crystal, space group, case, measured, theory, remark, result
RuTlTeO6, P312, "neutral Cu interstitial, 27-atom cell", -, DFT-PBEsol, -, density of states within about 0.4 eV of the Fermi level 0.460 states/eV per atom; spin polarisation near the Fermi level -22.69 %; net spin moment of the cell 3.235 μB; largest spin moment on one atom 0.797 μB
RbCrI3, C2/m, "(100) surface, film 6.8 angstroms in thickness", -, HSE12, doubtful: the cell's symmetry or starting geometry may have kept it from a lower structure, ionization energy 4.85 eV
TmIr2, Fd-3m, "Ca substituting for Tm, 1 in 8", -, DFT-PBEsol, -, density of states within about 0.4 eV of the Fermi level 2.661 states/eV per atom; spin polarisation near the Fermi level -71.64 %; net spin moment of the cell 11.8 μB; largest spin moment on one atom 1.462 μB
K2HOCl, P21/m, -, -, SevenNet-0 (machine-learned potential), without LO-TO splitting, top optical phonon 3685 cm-1
InAlCl6, C2, "two-dimensional (2D) nanosheet, 4-layer stack", -, HSE06+D3, -, mean distance to the nearest neighbour 2.354 Å; height between the outermost atoms 20.89 Å; mean spacing of the layers 6.048 Å
L12 MnPt3, -, "titanium atom occupying a manganese lattice site, 1 out of 8", -, PBEsol+DMFT, -, largest lasting moment of a d shell in the paramagnet 3.900 μB; largest instantaneous moment of a d shell 4.012 μB
PtAu2, I4/mmm, "neutral gold interstitial, 27 atoms/cell", -, DFT-r2SCAN, doubtful, density of states within about 0.4 eV of the Fermi level 0.524 states/eV per atom
PtNi2CuAl4, Pmmm, -, -, DFT-r2SCAN, -, density of states within about 0.4 eV of the Fermi level 0.306 states/eV per atom
MnFe4, Fmmm, "(010) surface, film 5.9 angstroms in thickness", -, SevenNet-0 (machine-learned potential), -, surface energy 1.60 J/m2
CrFe3Co4, Fmm2, -, -, PET-OMat-S (machine-learned potential), -, volume 10.8 Å³/atom
AlIn2GaPAs3, Cm, -, -, r2SCAN0, -, theoretical band gap 1.96 eV
Ga2Al2N3P, R3m, -, -, DFT-HSE06, -, density of states within about 0.2 eV of the Fermi level 0.064 states/eV per atom
Zr4AsN2S, P-6m2, "(11-20) surface, 5.1 Å film", -, DFT-r2SCAN, -, work function 3.45 eV
PtAu3, Pmmm, -, -, AM05, -, density of states within about 0.4 eV of the Fermi level 0.428 states/eV per atom
rock-salt mercuric telluride, Fm-3m, -, HgTe (F-43m): volume = 33.50 Å³/atom (diffraction), DFT-r2SCAN, -, volume 28.3 Å³/atom
LiSrBi, Pnma, "(100) surface, film 4.0 angstroms in thickness", -, WC, -, electron affinity 1.85 eV
Hf2CrIr, P4/mmm, -, -, DFT-PBEsol, -, transverse speed of sound in a polycrystal 2.117 km/s; elastic Debye temperature 278.0 K
FrLiMgTe2, I-4m2, "(100) surface, 13.9 Å film", -, DFT-HSE06, -, ionization energy 5.16 eV
Ti2Al, I4/mmm, "lead atom occupying an aluminum lattice site, 1 out of 9", -, DFT-r2SCAN, -, substitution energy 0.91 eV
Sc4ZrZn, P4/mmm, -, -, DFT-PBEsol, -, bulk modulus 67 GPa
magnesium hafnate, R-3, "neutral hafnium-on-magnesium antisite defect, 40-atom supercell, referenced to the pure elements", -, DFT-HSE06, doubtful: it includes the strain energy of another functional's geometry, defect formation energy 2.60 eV
Mg2PtGaO6, R3, "cadmium atom occupying a gallium lattice site, 1 out of 4", -, rev-vdW-DF2, -, density of states within about 0.4 eV of the Fermi level 0.463 states/eV per atom
Ba3In2Ge2, Immm, "(100) surface, film 11.2 angstroms in thickness", -, DFT-PBEsol, -, surface energy 0.77 J/m2
Cd3SnSe4, I-42m, -, -, DFT-HSE06, -, theoretical widest gap near the Fermi level 1.591 eV; theoretical gap between filled and empty levels 1.591 eV